At the r2SCAN level, Zr substituting for Hf (site 1 of 2) in Hf2Ti2NbN5 (R3m) (16.7% Zr) shows a lattice parameter along the a axis of 3.119 Å, a c of 37.92 Å, a doped-site bond distance d_avg, averaged over the 6 nearest neighbours of 2.253 Å and a change in average atomic volume of 0.173 %.
At the PBE level, Zn3CdO4 (Pm-3m) shows a compression modulus of 151 GPa.
According to MS2, a neutral Sn vacancy (site 2 of 2) in SnO2 (Cmmm) (under -2.4% of biaxial strain in the (110) plane, 24-atom cell) has a total spin magnetic moment of the cell of 4 μ_B and a largest local spin magnetic moment μ_spin of 0.524 μ_B.
According to PET-OMat-S (machine-learned potential), MgCo6Si5Ge (P-6m2) has a G_Hill of 101.3 GPa, an E_VRH of 255.2 GPa and a highest Gamma-point phonon wavenumber of the calculated cell of 481.5 1/cm.
At the r2SCAN+D3(BJ) level, ZrTiSe3Te (Pm, monoclinic) (remark: doubtful: two programs disagree under rev-vdW-DF2) shows a lattice parameter along the a axis of 6.307 Å.
At the PBE level, Pb4SnSe5 (R-3m) shows a lattice parameter along the a axis of 4.375 Å, a c of 53.60 Å, a mass per unit volume of 7.528 g/cm3, a ⟨dNN⟩ of 3.086 Å and a separation of the closest pair of atoms of 3.047 Å.
According to PBE+D3(BJ), AsP(11-20) surface (R3m, rhombohedral) (9.1 Å film) (remark: doubtful: it includes the strain energy of another functional's geometry) has a surface energy of 0.88 J m⁻².
Measurements on Pt2Si (I4/mmm) find a work function of 5.17 eV (photoemission in ultrahigh vacuum). According to optB86b-vdW, Pt2Si(101) surface (I4/mmm, tetragonal) (9.9 Å film) has an electron work function of 5.17 eV.
According to MACE-MPA-0 (machine-learned potential), Ag2Al2SeS3 (C2, monoclinic) has a V/N of 22.7 Å³/atom.
According to PBE+U, the (0001) surface of InCu3O2 (R-3m) (9.8 Å film) has an IP of 4.56 eV.
According to PBEsol, InGaPAs (R3m, rhombohedral) has a heat of formation of -0.22 eV/atom.
According to PBEsol, B20 MnSi(001) surface (9.0 Å film) has a magnetic moment per atom of 0.76 μ_B/atom.
When Cd0.25Zn0.75S (alloy, P63mc) is measured, the band gap is 3.2 eV (film, optical absorption). According to PBE, a neutral S vacancy (site 2 of 4) in CdZn3S4 (P3m1) (32-atom cell) has a theoretical width of the largest electronic gap close to EF of 1.451 eV and a theoretical HOMO-LUMO energy gap ΔEHL of 1.451 eV.
At the PET-OMAD-S (machine-learned potential) level, a neutral aluminum vacancy defect (site 1 of 4) in Nb3Al5 (Pmmm, orthorhombic) (32-atom cell, Nb-rich) shows a formation energy of 2.05 eV.
At the PBEsol level, ScAlO3 (R-3, rhombohedral) shows a theoretical width of the largest electronic gap close to EF of 4.547 eV and a theoretical HOMO-LUMO energy gap ΔEHL of 4.547 eV.
According to optB88-vdW, a neutral N vacancy (next to 6 Hf) in Hf3ZrN4 (Pm-3m) (32-atom cell, from the pure elements) (remark: doubtful: it includes the strain energy of another functional's geometry) has a formation energy of 3.89 eV.
According to EAM (force field), the (0001) surface of Fe2PtNi9 (P-3m1) (12.4 Å film) has a surface energy of 1.71 J m⁻².
At the PBE level, a slab cut parallel to the (001) plane of Fe2Ni3 (about 13 Å thick ({110} on the underlying cubic axes), with Co for the outermost Ni) shows an average DOS within approximately ±0.2 eV of the Fermi level of 1.028 states/eV per atom, a spin polarisation in the vicinity of the Fermi level of -70.51 % and a largest local spin magnetic moment μ_spin of 2.705 μ_B.
According to HSEsol, TiZr3S8 (R-3m, rhombohedral) has a theoretical energy gap of 0.59 eV.
At the r2SCAN level, ThSiS (I4/mmm, tetragonal) (remark: doubtful) shows an average DOS within approximately ±0.4 eV of the Fermi level of 0.173 states/eV per atom.
According to PBEsol, MnSb(11-20) surface (P6_3/mmc, hexagonal) (8.0 Å film) has an average DOS within approximately ±0.4 eV of the Fermi level of 0.724 states/eV per atom, a spin polarisation in the vicinity of the Fermi level of -18.60 % and a largest local spin magnetic moment μ_spin of 3.357 μ_B.
According to PET-OMAD-S (machine-learned potential), In4AlP4As (R3m, rhombohedral) has an elastic stiffness constant C44 of 26.42 GPa, an isotropic Poisson ratio (VRH) of 0.296, an empirical-model Hv of 4.587 GPa, a longitudinal sound speed in the polycrystalline material of 4.793 km/s, a transverse elastic wave velocity in the polycrystal of 2.578 km/s and a θD from elastic constants of 293.5 K.
At the HSE06 level, the (10-10) surface of wurtzite BP (P63mc) (16.5 Å film) shows an electron affinity of 4.17 eV.
At the PBE level, neutral aluminum on the indium site in AlIn3SbAs3 (R3m, rhombohedral) (32-atom cell, from the pure elements) (remark: doubtful: it includes the strain energy of another functional's geometry) shows a formation energy of -0.58 eV.